Within r²SCAN, ordered Mg₀.₇₅Zn₀.₂₅Se (P-43m, cubic) (on the lattice of ZnCd3Se4) is found to have a B_0 of 39 GPa.
Within HSE06, SnCu3O4 (P2/m) (at 1.5 GPa) is found to have a magnetic moment of 0.12 μ_B/atom.
Pt₃NiAl₄ (R3, rhombohedral) (+0.5% biaxial strain in the (0001) plane) was studied in PET-OMAD-S (machine-learned potential), where its energy relative to the unstrained structure equals 0.600 meV per atom and its mean in-plane stress σ_∥ (positive = tensile) equals 1.378 GPa.
Within PBE, Ba3ZrTi2O9 (P4mm) (+1.5% biaxial strain in the (001) plane) is found to have a computed band gap of 1.70 eV.
Mn₂HfTiO₆ (R3, rhombohedral) (-0.5% biaxial strain in the (0001) plane) was studied in SevenNet-l3i5 (machine-learned potential), where its volume per atom equals 11.6 A^3/atom.
KLi₂PS₄ (I-42m, tetragonal) was studied in PBE, where its m_e* equals 0.66 mₑ.
Within WC, Zr4PtZn (C2/m) (remark: doubtful: it includes the strain energy of another functional's geometry) is found to have a ΔE_f of -0.47 eV per atom.
HfTa3C4 (Pm-3m) was studied in RPBE, where its ΔE_f equals -0.74 eV per atom.
In4Se3S (P3m1) (-1% biaxial strain in the (0001) plane) was studied in PBE+D3(BJ), where its strain component in the direction normal to (0001) equals 0.771 %.
TaNb₄CN₄ (P3m1, trigonal) (+6.75% shear strain between [11-20] and [0001]) was studied in PET-OMAD-S (machine-learned potential), where its energy relative to the unstrained structure equals 26.56 meV per atom and its σ_shear equals 12.30 GPa.
V2Sn2S7Se (P3m1) was studied in PBE+D3(BJ), where its cell length a equals 3.496 Å, its length of lattice vector c equals 22.58 Å, its volumetric mass density equals 4.464 g/cm³ and its average nearest-neighbor distance ⟨d_NN⟩ equals 2.479 Å.
Within rigid-ion Morse (force field), Si2GeO6 (C222) (+1.5% biaxial strain in the (001) plane) is found to have a volume per atom of 15.0 A^3/atom.
Within SCAN, Zn₂GaAl₃O₈ (Cm, monoclinic) (+2.4% biaxial strain in the (100) plane) (remark: doubtful) is found to have a harmonic mean of the directional hole effective masses of 1.534 mₑ.
ilmenite-type LN was studied in SevenNet-l3i5 (machine-learned potential), where its volume per atom equals 11.7 A^3/atom. Measurements on LiNbO3 (R-3) find a volume of 11.26 Å³/atom (diffraction).
Within PET-MAD-S 1.6 (machine-learned potential), hafnia (P4₂/nmc, tetragonal) is found to have a volume per atom of 11.1 A^3/atom. As measured, HfO2 (P21/c) has a volume of 11.53 Å³/atom (diffraction).
Within PBE, Fe2Co3Au3 (P-4m2) is found to have a ΔE_f of 0.13 eV per atom.
In3PSb2 (I-4m2) was studied in PBE, where its ΔE_f equals -0.12 eV per atom.
ordered MnSe₀.₂₅Te₀.₇₅ (P4mm, tetragonal) (-0.5% biaxial strain in the (001) plane) was studied in r2SCAN+rVV10, where its max. atomic spin moment m_s equals 4.004 μ_B.
BaSrHf₂O₆ (P4/mmm, tetragonal) (-0.8% biaxial strain in the (110) plane) was studied in PBEsol, where its energy relative to the unstrained structure equals 0.947 meV per atom and its mean in-plane stress σ_∥ (positive = tensile) equals -2.884 GPa.
Within GLLB-SC, GeSi3O8 (Cmmm) (-1.5% biaxial strain in the (001) plane) is found to have a harmonic mean of the directional hole effective masses of 1.581 mₑ.
Within PET-OMAD-S (machine-learned potential), NiAs-type PtSb is found to have a lowest q = 0 optical phonon frequency ν_opt (minus sign if imaginary) of 50.81 cm-1.
Ta₂O₃Se (P3m1, trigonal) was studied in LDA, where its computed band gap equals 0.00 eV.
Within r2SCAN+rVV10, lutetium orthophosphate (I4₁/amd, tetragonal) (on the lattice of LuVO4) is found to have a m_e* of 0.45 mₑ.
Within PBE+D3(BJ), Ca₃BiTaO₇ (I4mm, tetragonal) is found to have a cell length a of 3.861 Å, a length of lattice vector c of 26.02 Å, a volumetric mass density of 5.327 g/cm³, an average nearest-neighbor distance ⟨d_NN⟩ of 2.102 Å, a shortest bond length from Ta to its first coordination sphere of 1.926 Å and a first-shell Ta bond distance (max.) of 2.079 Å.
TiMn₄Al₈ (I4/mmm, tetragonal) was studied in LDA, where its density of states within about 0.4 eV of the Fermi energy equals 0.778 states/eV per atom.
ordered Sn₀.₄₃₇₅Si₀.₅₆₂₅ (R3m, rhombohedral) was studied in SevenNet-l3i5 (machine-learned potential), where its volume per atom equals 26.8 A^3/atom.
ordered Sb₁.₅As₃.₅Ga₂ (R3m, rhombohedral) was studied in LDA (remark: doubtful: the cells may differ in a second way, such as a distortion that only some of them made, so their differences needn't come from the stated change), where its ΔE_f equals -0.10 eV per atom.
Within GFN1-xTB (tight binding), Ga6N5As (P3m1) is found to have a lowest q = 0 optical phonon frequency ν_opt (minus sign if imaginary) of 33.43 cm-1.
CdCl2-type CoCl2 (R-3m) (-0.8% uniaxial strain along [11-20]) was studied in rVV10, where its volume per atom equals 20.7 A^3/atom. Experimentally, unstrained CoCl2 (R-3m) has a volume of 21.09 Å³/atom (diffraction).
Within PET-OMat-S (machine-learned potential), RuAl3 (P42/mnm) is found to have a ΔE_f of -0.48 eV per atom.
ordered ZnS₀.₅Te₀.₅ (P3m1, trigonal) was studied in PBEsol, where its cell length a equals 4.038 Å, its length of lattice vector c equals 6.646 Å, its volumetric mass density equals 5.139 g/cm³ and its average nearest-neighbor distance ⟨d_NN⟩ equals 2.402 Å.
Within r2SCAN+rVV10, Al₂B₄N₅P (Cm, monoclinic) (at 0.5 GPa) is found to have a volume per atom of 11.8 A^3/atom.